First-principles data

* Al3V3N8 [Pm], +0.5% biaxial strain in the (100) plane: PBEsol cell length a 7.470 angstrom, lattice parameter b 3.192 angstrom, cell length c 7.830 angstrom, density 3.474 g/cc, average nearest-neighbor distance 1.804 angstrom, smallest first-neighbour distance of vanadium 1.713 angstrom
* BaSrV₃O₉ [Cc, no. 9]: PBE+U cell length a 7.800 angstrom, lattice parameter b 16.63 angstrom, cell length c 7.135 angstrom, angle between the a and c axes of the conventional cell 119.7 °
* Sr₂RuNbO₆ [I4/m, no. 87], +1.6% (001) biaxial strain: PBEsol cell length a 5.666 angstrom, cell length c 7.869 angstrom, density 6.117 g/cc, average nearest-neighbor distance 2.122 angstrom, smallest first-neighbour distance of ruthenium 1.977 angstrom, longest center-to-vertex distance in the Ru coordination polyhedron 2.022 angstrom
* WMoO₆ [P2₁/m, no. 11], under uniaxial strain of -0.8% in the [010] direction: rev-vdW-DF2 cell length a 3.847 angstrom, lattice parameter b 3.708 angstrom, cell length c 14.30 angstrom, density 6.117 g/cc, average nearest-neighbor distance 1.785 angstrom, smallest first-neighbour distance of tungsten 1.708 angstrom
* WSSe [P-3m1]: PBE+D3(BJ) cell length a 3.216 angstrom, cell length c 12.47 angstrom, density 8.768 g/cc, average nearest-neighbor distance 2.452 angstrom, smallest first-neighbour distance of sulfur 2.413 angstrom, longest center-to-vertex distance in the S coordination polyhedron 2.413 angstrom
* CoCu₄In [Cmc2₁, no. 36]: PBE cell length a 4.871 angstrom, lattice parameter b 8.501 angstrom, cell length c 7.857 angstrom
* TiTaNbC₃ [I4mm, no. 107], -0.8% (001) biaxial strain: r2SCAN cell length a 3.112 angstrom, cell length c 13.33 angstrom, density 9.207 g/cc, average nearest-neighbor distance 2.182 angstrom, smallest first-neighbour distance of titanium 2.194 angstrom, longest center-to-vertex distance in the Ti coordination polyhedron 2.204 angstrom
* BaSrZr₂O₆ [P4/mmm, no. 123], under uniaxial strain of +0.8% in the [001] direction: r2SCAN cell length a 5.901 angstrom, cell length c 4.210 angstrom, density 5.701 g/cc, average nearest-neighbor distance 2.263 angstrom, smallest first-neighbour distance of zirconium 2.086 angstrom, longest center-to-vertex distance in the Zr coordination polyhedron 2.105 angstrom
* MnVAsP [P3m1]: PBEsol cell length a 3.202 angstrom, cell length c 6.094 angstrom, density 6.498 g/cc, average nearest-neighbor distance 2.350 angstrom, smallest first-neighbour distance of vanadium 2.390 angstrom, longest center-to-vertex distance in the V coordination polyhedron 2.484 angstrom
* In2AlGaO6 [R3], -3% biaxial strain in the (0001) plane: PBE cell length a 5.107 angstrom, cell length c 14.12 angstrom, density 6.596 g/cc, average nearest-neighbor distance 1.948 angstrom, smallest first-neighbour distance of gallium 1.940 angstrom, longest center-to-vertex distance in the Ga coordination polyhedron 2.103 angstrom
* proustite Ag₃AsS₃: PBEsol cell length a 10.63 angstrom, cell length c 8.777 angstrom, density 5.737 g/cc, average nearest-neighbor distance 2.349 angstrom [measured: a = 10.825, c = 8.704 Å (300 K, diffraction), density 5.6 g/cm³ (proustite, 293 K)]
* W3VS8 [P-6m2], -2.25% biaxial strain in the (0001) plane: PBE+D3(BJ) cell length a 3.080 angstrom, cell length c 24.15 angstrom, density 7.191 g/cc, average nearest-neighbor distance 2.376 angstrom, smallest first-neighbour distance of vanadium 2.325 angstrom, longest center-to-vertex distance in the V coordination polyhedron 2.325 angstrom
* CoZn₃V₈O₁₆ [P1, no. 1]: PBE+U cell length a 6.031 angstrom, lattice parameter b 6.052 angstrom, cell length c 8.613 angstrom
* Ti2NbRu4Al [R-3m]: PBE cell length a 4.362 angstrom, cell length c 21.44 angstrom, density 8.742 g/cc, average nearest-neighbor distance 2.636 angstrom, smallest first-neighbour distance of niobium 2.655 angstrom, longest center-to-vertex distance in the Nb coordination polyhedron 2.669 angstrom
* HfZrTi4N6 [C2/m]: r2SCAN cell length a 15.93 angstrom, lattice parameter b 3.080 angstrom, cell length c 5.342 angstrom, density 7.331 g/cc, average nearest-neighbor distance 2.156 angstrom, angle between the a and c axes of the conventional cell 109.6 °
* Ir₃AgCu₄Al₈ [Cm, no. 8], +0.5% (100) biaxial strain: PBE cell length a 17.28 angstrom, lattice parameter b 4.238 angstrom, cell length c 7.315 angstrom, density 7.850 g/cc, average nearest-neighbor distance 2.508 angstrom, smallest first-neighbour distance of aluminum 2.444 angstrom